Computed values

* CdAu2Se4 (P-4): hybrid DFT (HSE06) calculated band gap 1.26 eV
* cubic double perovskite Rb2NaBiF6: r2SCAN+rVV10 energy of formation -2.87 eV/atom
* LiCoF4 (Cmmm): DFT-PBEsol calculated least direct gap 0.82 eV
* NbP5O15 (C2): DFT (r2SCAN) net moment 0.00 μB/atom
* monoclinic NiP2 (C2/c): DFT (r2SCAN) (remark: without LO-TO splitting) top optical phonon 470 cm-1
* Mg2CoH5 (I4mm): r2SCAN with independent particles and r2SCAN's gap electronic permittivity by independent particles 7.13, spread of the onset of absorption between polarisations 0.15 eV
* osmium beryllium silicide (OsBe4Si) (F-43m): DFT (r2SCAN) net moment 0.00 μB/atom
* molybdenum phosphide (Mo8P5) (Pm): DFT (r2SCAN) volume 14.3 Å³/atom; vs experimental value: volume 14.29 Å³/atom (diffraction)
* thallium lanthanum selenide (TlLaSe2) (R-3m): DFT (r2SCAN) density 6.42 g/cm³, energy above competing phases -29 meV/atom, cohesive energy 4.43 eV/atom
* intermetallic SrCa3Pt (Amm2): DFT (r2SCAN) width of the hyperbolic range of photon energy 0.00 eV, chroma C* 14, lightness L* 84, redness a* -3, yellowness b* 14, least plasma energy over polarisations 2.65 eV
* sodium hafnium zirconium nitride (NaHfZrN3) (C2/m): DFT (r2SCAN) electronic permittivity 8.69, lowest optical vibration -121 cm⁻¹, highest vibration at Γ, with the longitudinal shift 653 cm⁻¹, largest principal Born charge of Zr 9.83 e, largest principal refractive index 3.00
* cobalt aluminum oxide (CoAlO3) (R3c): DFT (r2SCAN) static permittivity 10.2